{"compound": "wurtzite-stannite MgCu2SiS4", "method": "HSE06 with spin-orbit coupling where it matters, at 300 K", "density-of-states mass of the holes in HSE06 [mₑ]": 1.32}
{"compound": "ZrTe5", "space_group": "Cmcm", "method": "r2SCAN+D4", "calculated band gap [eV]": 0.00, "experiment": "band gap = 0.04 eV (255 K, ARPES)"}
{"compound": "α-MnMoO4", "space_group": "C2/m", "method": "HSE06", "calculated band gap [eV]": 3.21}
{"compound": "rhombohedral Ag6Pt", "space_group": "R-3m", "method": "r2SCAN", "volume [Å³ per atom]": 17.0}
{"compound": "cubic HgCu4Dy", "space_group": "F-43m", "method": "r2SCAN", "remark": "4f moments left out", "net moment [μB per atom]": 0.00}
{"compound": "tetragonal YLiF4", "space_group": "I4_1/a", "system": "(112) face", "method": "r2SCAN", "remark": "about 0.5 eV more on a face of like energy", "semilocal electron affinity [eV]": 0.61, "semilocal ionisation energy [eV]": 9.49}
{"compound": "orthorhombic Ti2GeSi3", "space_group": "C222_1", "system": "interstitial hydrogen atom (H_i)", "method": "r2SCAN", "binding energy of one added H atom [eV]": -0.49, "volume that one added H atom takes up [Å³]": 2.5, "change of the cell's net moment with one H atom added [μB]": 0.00}
{"compound": "rhombohedral Th2GeI2", "space_group": "R-3m", "system": "(0001) face", "method": "r2SCAN+D4", "work function [eV]": 3.76}
{"compound": "tetragonal Rh8Ru", "space_group": "I4/mmm", "method": "r2SCAN", "net moment [μB per atom]": 0.00}
{"compound": "monoclinic Zn2TeO5", "space_group": "C2/c", "method": "r2SCAN+rVV10", "energy of formation [eV per atom]": -1.45}
{"compound": "rhombohedral NpHo6O12", "space_group": "R-3", "method": "r2SCAN", "bulk modulus [GPa]": 156}
{"compound": "hexagonal TaHf3N2", "space_group": "P6_3/mmc", "system": "neutral vacancy on the nitrogen sublattice (V_N)", "method": "r2SCAN", "change of the net moment by a vacancy [μB]": 0.00}
{"compound": "rock-salt ZrC", "system": "(100) face", "method": "RPA, on RPBE's structures", "adsorption energy of CO in the RPA [eV]": -0.94}
{"compound": "InSnBi", "space_group": "Pnma", "system": "(102) surface", "method": "r2SCAN+rVV10", "surface energy [J/m²]": 0.44}
{"compound": "BaRu4Sb12", "space_group": "Im-3", "method": "r2SCAN, with faces that a learned potential relaxed and DFT didn't", "formation energy of a 5 nm particle, from slabs that a learned potential relaxed and DFT didn't [eV per atom]": -0.163}
{"compound": "Y6InSi2", "space_group": "Immm", "system": "(010) surface", "method": "r2SCAN", "surface energy [J/m²]": 1.22}
{"compound": "Ti2TaSn", "space_group": "Fm-3m", "system": "(110) surface", "method": "RPBE", "adsorption energy of O by RPBE [eV]": -2.764}
{"compound": "orthorhombic Li2GeS3", "space_group": "Cmc2_1", "method": "DD-RSH-CAM with spin-orbit coupling", "calculated excess of the least direct gap over the band gap by DD-RSH-CAM [eV]": 0.26}
{"compound": "monoclinic Zn3MgO4", "space_group": "Cm", "method": "HSE06", "calculated least direct gap [eV]": 3.08, "experiment": "Mg0.25Zn0.75O (alloy, wurtzite, P63mc): band gap = 3.8 eV (film, 300 K, optical absorption)"}
{"compound": "triclinic WGa11Se30", "space_group": "P1", "system": "(010) face", "method": "r2SCAN+rVV10", "surface energy [J/m²]": 0.13}
{"compound": "cubic SnSc3N", "space_group": "Pm-3m", "method": "r2SCAN", "volume [Å³ per atom]": 17.6}
{"compound": "monoclinic Fe7Ca2O11", "space_group": "C2/m", "method": "r2SCAN+U+rVV10", "net moment [μB per atom]": 0.00}
{"compound": "orthorhombic USc3N4", "space_group": "Cmmm", "method": "r2SCAN", "energy of formation [eV per atom]": -1.97}
{"compound": "monoclinic Au2Cu8Si", "space_group": "C2/m", "method": "r2SCAN", "adsorption energy of F by r2SCAN [eV]": -0.745}